DFT results

Calculations on cabriite (SnCuPd₂) with MS0 (remark: doubtful: it includes the strain energy of another functional's geometry) yield a formation energy of -0.39 eV per atom.
Calculations on PbKGeO₃F [P-6m2, No. 187] with hybrid DFT (HSE06) yield a formation energy of -1.59 eV per atom.
With HSE06+D3, we obtain for C6H7N3OS [P21/c] (at 2 GPa) a theoretical E_g of 3.23 eV.
Calculations on CrV₁₀ [C2/m, No. 12] with MACE-MPA-0 (machine-learned potential) yield a formation energy of -0.02 eV per atom.
Calculations on AlNiCo₂ [Fm-3m, No. 225] with LDA (VWN) yield a total magnetic moment per atom of 0.54 μB per atom.
Calculations on C₁₈H₈N₄Te₂ [C2/m, No. 12] (biaxially strained by +1% in the (001) plane) with rVV10 yield a mean atomic volume of 11.1 A^3/atom.
With DFT (r2SCAN), we obtain for Cd2HgZnS4 [Pm] (+3% biaxial strain in the (001) plane, other dimensions held) a mean nearest-neighbour distance of 2.493 Å, a shortest bond length from Hg to its first coordination sphere of 2.583 Å and a longest center-to-vertex distance in the Hg coordination polyhedron of 2.617 Å.
With DFT (PBEsol), we obtain for TiSrBaSe₄ [P2₁/m, No. 11] a hole eff. mass (directional harmonic avg.) of 0.809 m₀.
Calculations on chalcopyrite MgSiP₂ (under uniaxial strain of -4.5% in the [110] direction) with MS-B86bl yield a hole eff. mass (directional harmonic avg.) of 0.475 m₀.
Calculations on Al₃Ta₂ [I4/mmm, No. 139] with DFT (r2SCAN) yield a mean atomic volume of 16.5 A^3/atom.
Calculations on Mg4Zn3O7 [R-3m] (-3% biaxial strain in the (0001) plane, other dimensions held) with DFT (PBEsol) yield a theoretical E_g of 2.63 eV.
With MACE-MPA-0 (machine-learned potential), we obtain for AlVCo [I4mm, No. 107] a lowest zone-center optical phonon frequency (negative if imaginary) of 163.1 cm^-1.
Calculations on MgSn₂Pb₂Te₅ [R3m, No. 160] with PET-OMat-S (machine-learned potential) yield an elastic stiffness constant C44 of 29.26 GPa, a ν_H of 0.294, an aggregate compressional wave velocity V_P of 3.087 km/s, a transverse wave speed c_T in a polycrystalline solid of 1.668 km/s and a θ_D^el of 173.3 K.
Calculations on Al₂In₂NP₃ [P3m1, No. 156] with MS-B86bl yield a formation energy of -0.18 eV per atom.
Calculations on TeO₃ [Ama2, No. 40] with r2SCAN+D3(BJ) yield a mean atomic volume of 15.0 A^3/atom. In experiments on TeO3 (R-3c), the volume is 11.35 Å³/atom (diffraction).
With LDA+U, we obtain for Cd2HfZrN4 [P2/m] (on the lattice of Mg2HfZrN4) a theoretical min. direct gap of 2.064 eV.
With DFT (LDA), we obtain for Ta2MoCo6Al3 [P4/mmm] a theoretical E_g of 0.00 eV.
Calculations on HgSnAs [C2] with WC yield a mean density of states in a window of roughly ±0.2 eV centred on E_F of 0.389 states/eV per atom.
Calculations on LaY2RhPd2Al3 [Amm2] with DFT (LDA) yield a formation energy of -0.86 eV per atom.
With MACE-MPA-0 (machine-learned potential), we obtain for V₂ZrSiC₄ [P3m1, No. 156] a G_Hill of 59.11 GPa, a VRH Young's modulus of 156.1 GPa, an elastic stiffness constant C11 of 232.6 GPa, an elastic stiffness constant C12 of 121.6 GPa, an elastic stiffness constant C13 of 81.88 GPa and an elastic stiffness constant C33 of 265.9 GPa.
Calculations on rock-salt HgSe [Fm-3m, No. 225] (pressure: 1.5 GPa) with hybrid DFT (HSE06) yield a theoretical E_g of 0.00 eV. Experiment gives HgSe (F-43m) at ambient pressure a band gap of 0.0 eV (zero-gap material).
With mBEEF, we obtain for PbCd2SnS4 [Pmmm] a mean density of states in a window of roughly ±0.2 eV centred on E_F of 0.132 states/eV per atom.
With hybrid DFT (HSE06), we obtain for LaNaRb₂F₆ [I4/m, No. 87] a conduction-band effective mass of 0.52 m₀.
Calculations on Cr4CoRh [F-43m] with hybrid DFT (HSE06) yield a formation energy of 0.94 eV per atom.
With SOGGA11, we obtain for GaTi₂C [R3m, No. 160] a mean density of states in a window of roughly ±0.2 eV centred on E_F of 0.347 states/eV per atom and a mean carrier speed at the Fermi energy of 4.206 10⁵ m/s.
Calculations on Sn₄InNi₂Au [P-3m1, No. 164] (biaxially strained by +1% in the (11-20) plane) with r2SCAN+SOC yield a mean density of states in a window of roughly ±0.2 eV centred on E_F of 0.410 states/eV per atom.
With TM, we obtain for ReB3 [R-3m] a theoretical E_g of 0.00 eV.
With BEEF-vdW, we obtain for ordered Cd₀.₆Zn₀.₄S₀.₄Te₀.₆ [Imm2, No. 44] a mean atomic volume of 29.8 A^3/atom.
Calculations on ordered In₀.₆Al₀.₄P₀.₆As₀.₄ [R3m, No. 160] with N12 yield a hole eff. mass (directional harmonic avg.) of 0.191 m₀.
Calculations on 2H beta-GaSe (under uniaxial strain of +1% in the [11-20] direction) with rev-vdW-DF2 yield an E_strain of 0.581 meV atom⁻¹ and an applied uniaxial stress (σ > 0 for tension) of 0.801 GPa.
With DFT (LDA), we obtain for SnH2F2 [C2/c] (at 2 GPa) a theoretical min. direct gap of 4.656 eV.
Calculations on Bi₃Pd₄Fr₈Sb [Imm2, No. 44] with DFT (r2SCAN) yield a mean density of states in a window of roughly ±0.4 eV centred on E_F of 0.673 states/eV per atom.